| Crystal | Space group | System | Method | Remark | Result | measured |
|---|---|---|---|---|---|---|
| trigonal Pd₆SiGe₂ | P3, No. 143 | under biaxial strain of +0.8% in the (0001) plane | GGA-PBE | - | volume 15.2 Å³ per atom | - |
| KLaO2 | R-3m | - | MACE-MPA-0 (machine-learned potential) | - | enthalpy of formation -2.80 eV per atom | - |
| tetragonal SrPbTi₂O₆ | P4/mmm, No. 123 | -1% uniaxial strain parallel to [001] | PET-MAD-S 1.6 (machine-learned potential) | - | energy difference ΔE with respect to the unstrained lattice 1.057 meV atom⁻¹; σ (uniaxial, tension positive) -2.790 GPa | - |
| orthorhombic AgCuAs₂Se₂ | Pmn2₁, No. 31 | - | r2SCAN+D4 | - | volume 23.1 Å³ per atom | - |
| cubic Sc₃AlSi | Pm3̄m, No. 221 | - | PET-OMat-S (machine-learned potential) | - | enthalpy of formation -0.13 eV per atom | - |
| monoclinic TaNbO₅ | P2/m, No. 10 | -1.5% uniaxial strain parallel to [010] | SevenNet-l3i5 (machine-learned potential) | - | volume 17.7 Å³ per atom | - |
| Sr2ZrTiO6 | P4/mmm | P4/mmm order with 67% unlike pairs | GGA-PBEsol | - | relative energy vs. Fm3̄m ordering 15.28 meV atom⁻¹ | - |
| rhombohedral ordered InP₀.₅As₀.₅ | R3m, No. 160 | under biaxial strain of +2.4% in the (0001) plane | r2SCAN+rVV10 | doubtful: the gap is so narrow that the bands may be crossed or inverted | theoretical direct gap E_g,dir 0.146 eV | - |
| calcite-type NiCO₃ | - | under biaxial strain of -0.5% in the (0001) plane | GGA-PBE | - | volume 9.2 Å³ per atom | unstrained NiCO3 (R-3c): volume = 8.98 Å³/atom (diffraction) |
| CoFe2O4 | Fd-3m | -3% biaxial strain in the (001) plane | PET-OMat-S (machine-learned potential) | - | volume 10.9 Å³ per atom | - |
| tetragonal BaNbMnAs₂ | I4̄m2, No. 119 | - | GGA-PBEsol | - | enthalpy of formation -0.65 eV per atom | - |
| TaMn₂ Laves phase | - | under biaxial strain of +1.6% in the (0001) plane | r²SCAN | - | density of states within about 0.4 eV of the Fermi energy 1.376 states/eV per atom; energy difference ΔE with respect to the unstrained lattice 8.859 meV atom⁻¹; average in-plane stress (tensile positive) 6.898 GPa | - |
| orthorhombic LaSbN₂Cl₂ | Pmm2, No. 25 | - | PBE+D4 | - | enthalpy of formation -0.68 eV per atom | - |
| rock-salt SrTe | Fm3̄m, No. 225 | -2.4% uniaxial strain parallel to [001] | GGA-PBE | - | theoretical band gap E_g 1.69 eV | unstrained SrTe (Fm-3m): smallest direct gap = 3.6 eV (optical spectroscopy) |
| L10 NiCu | - | - | r²SCAN | doubtful | density of states within about 0.2 eV of the Fermi energy 1.017 states/eV per atom | - |
| FeB-type YNi | - | under biaxial strain of -0.8% in the (001) plane | GGA-PBEsol | - | unit-cell parameter a 6.978 Å; length of lattice vector b 4.041 Å; lattice parameter c 5.445 Å; ρ 6.385 g cm⁻³; mean NN distance 2.654 Å; shortest Y–X distance (X in the first shell) 2.829 Å | YNi (Pnma): a = 7.156, b = 4.124, c = 5.515 Å (diffraction, on the paper's own axes) |